Computed values

In the lab, CrO2 (rutile, P42/mnm) shows a saturation moment per atom of 0.667 μB. chromium dioxide (Pa-3) was studied in TM, where its net magnetic moment μ equals 0.67 μB/atom.
GaAl3As3P (Pmm2) was studied in r2SCAN meta-GGA, where its ρ_calc equals 3.793 g/cm^3, its mean distance to the closest neighbouring atom equals 2.429 Å, its unit-cell edge length a equals 3.981 Å, its lattice parameter b equals 3.981 Å, its cell length c equals 11.23 Å and its ⟨d_NN⟩ (P site, 4-fold coordination) equals 2.397 Å.
Experiment gives unstrained SnO2 (P42/mnm) a refractive index of 2 (mean index). Experiment gives unstrained SnO2 (rutile, P42/mnm) an electronic permittivity of 3.9. Within GGA-PBEsol, α-PbO2-type tin dioxide (Pbcn) (+2.4% biaxial strain parallel to (001), zero out-of-plane strain) (remark: doubtful) is found to have a direction-averaged optical dielectric constant of 5.241 and a zero-frequency electronic refractive index (directional average) of 2.289.
Ca2Li3Ga (Cm) (on the lattice of Ca2Au3Ga) was studied in r2SCAN meta-GGA, where its λ equals 0.791 and its electron MFP at 300 K equals 2.478 nm.
Within r²SCAN+D3(BJ), HgGa4As4S (R3m) is found to have an E_f of -0.43 eV/atom.
AgAlTe2 (Pmn21) (-0.8% biaxial strain in the (100) plane) was studied in GGA-PBEsol, where its DOS within ~0.2 eV of E_F equals 0.034 states/eV per atom, its total energy per atom referenced to zero strain equals 0.829 meV/atom and its direction-averaged in-plane stress σ_ip (positive for tension) equals -0.541 GPa.
Cs2BiF6 (P-3m1) was studied in HSE06 hybrid DFT, where its elastic tensor component C44 equals 8.32 GPa, its Poisson's ratio (Hill) equals 0.308, its longitudinal sound velocity v_l (polycrystalline) equals 2.394 km/s, its transverse wave speed c_T in a polycrystalline solid equals 1.262 km/s and its elastic Debye temperature θ_D equals 151.2 K.
Ag2PbO2 (C2/c) (+2.4% biaxial strain in the (010) plane) was studied in GGA-PBEsol, where its calculated bandgap energy equals 1.10 eV.
ZnCdCl4 (P2221) was studied in GGA-PBEsol, where its E_f equals -1.13 eV/atom.
Within GGA-PBEsol, CsGaCl3 (P-1) is found to have a bulk modulus B of 8 GPa.
SnCdTe2 (P3m1) was studied in r2SCAN meta-GGA, where its calculated direct gap E_g,dir equals 0.285 eV.
Within HSE06 hybrid DFT, AgGaGeS4 (I-4) (remark: without LO-TO splitting) is found to have a top zone-centre optical mode of 401 cm⁻¹.
Within GGA-PBEsol, TiVN2 (C2/m) is found to have a DOS within ~0.4 eV of E_F of 0.566 states/eV per atom and a frequency of the highest optical mode at Γ in the computed cell of 617.7 cm⁻¹.
Cs4Pt2S2TeSe (Cm) was studied in revPBE0+SOC, where its V/N equals 33.7 Å3/atom.
VMoSi (Ima2) (at the lattice parameters of TiMoSi) was studied in r2SCAN meta-GGA, where its mean distance to the closest neighbouring atom equals 2.533 Å and its ⟨d_NN⟩ (V site, 15-fold coordination) equals 2.935 Å.
When VSi2 (P6222) is measured, the formation enthalpy is -125.6 kJ/mol (hexagonal). Within GGA-PBEsol, C40 vanadium disilicide (P6222) is found to have an E_f of -0.59 eV/atom.
Within GGA-PBEsol, Cs3KAu4 (Pm-3m) is found to have an E_f of -0.08 eV/atom.
ScIn5N6 (P3m1) was studied in r2SCAN meta-GGA, where its ρ_calc equals 6.327 g/cm^3, its mean distance to the closest neighbouring atom equals 2.145 Å, its unit-cell edge length a equals 3.546 Å, its cell length c equals 16.95 Å and its ⟨d_NN⟩ (In site, 4-fold coordination) equals 2.163 Å.
Within r2SCAN meta-GGA, Ti5Ru (Cmmm) (uniaxial strain ∥ [100]: +1%) is found to have a first-shell Ru bond distance (max.) of 2.756 Å and a strain averaged over the two transverse directions of -0.259 %.
Mo3W5 (I-4m2) was studied in PET-OMAD-S (machine-learned potential), where its E_f equals 0.00 eV/atom.
ZrNbSb (I4/mmm) (-2% (100) biaxial strain) was studied in r2SCAN meta-GGA, where its DOS within ~0.2 eV of E_F equals 0.500 states/eV per atom, its total energy per atom referenced to zero strain equals 7.841 meV/atom and its direction-averaged in-plane stress σ_ip (positive for tension) equals -2.937 GPa.
Within GGA-PBEsol, Ba3SSe2 (C2/c) is found to have a calculated bandgap energy of 1.87 eV.
MgZnO2 (C2/m) (at 10 GPa) was studied in PET-MAD-S 1.6 (machine-learned potential), where its V/N equals 9.0 Å3/atom.
Within WC, NaBiSn2O6 (R3) (remark: doubtful: it includes the strain energy of another functional's geometry) is found to have an E_f of -1.55 eV/atom.
Within HSE06 hybrid DFT, Fr2Na3I5 (C2/m) (remark: doubtful) is found to have a reciprocal of the direction-averaged inverse hole effective mass of 1.080 m₀.
Cs2PtI2Br2 (Pmm2) was studied in GGA-PBEsol, where its VRH shear modulus G equals 5.39 GPa, its Young's modulus (Voigt–Reuss–Hill average) equals 13.47 GPa, its Poisson's ratio (Hill) equals 0.249, its longitudinal sound velocity v_l (polycrystalline) equals 1.858 km/s and its transverse wave speed c_T in a polycrystalline solid equals 1.074 km/s.
Within r2SCAN meta-GGA, Ti3Te4 (R-3m) is found to have a DOS within ~0.2 eV of E_F of 0.675 states/eV per atom, a spin polarisation near the Fermi level of 84.83 % and a maximum local spin moment of 1.439 Bohr magnetons.
Ba2PtSe (P4/mmm) was studied in GGA-PBEsol, where its calculated direct gap E_g,dir equals 1.183 eV.
Experimentally, HfSiO4 (I41/amd) has a highest zone-centre phonon of 1022 cm⁻¹ (powder, Raman spectroscopy). hafnium silicate (F-43m) was studied in GGA-PBEsol (remark: without LO-TO splitting), where its top zone-centre optical mode equals 1067 cm⁻¹.
Within r2SCAN meta-GGA, SrMgAgSn2 (I-4m2) is found to have a DOS within ~0.2 eV of E_F of 0.214 states/eV per atom, a polarization-averaged intraband plasma energy of 4.146 eV, a ħω_p,ab of 4.452 eV, a Drude plasma energy ħω_p along the c axis of 3.454 eV, a (ρλ)_avg over directions of 26.05 10⁻¹⁶ Ω m² and an in-plane ρλ product of 23.21 10⁻¹⁶ Ω m².
Within MACE-MPA-0 (machine-learned potential), rhombohedral perovskite LaCuO3 ([11-20] axis strained by +2.4%, remaining dimensions unchanged) is found to have a wavenumber of the lowest-lying optical phonon at the Brillouin zone centre (negative if imaginary) of 65.57 cm⁻¹.
Sr2Sn (Fm-3m) was studied in PET-OMAD-S (machine-learned potential), where its longitudinal sound velocity v_l (polycrystalline) equals 3.218 km/s, its transverse wave speed c_T in a polycrystalline solid equals 1.602 km/s and its elastic Debye temperature θ_D equals 154.9 K.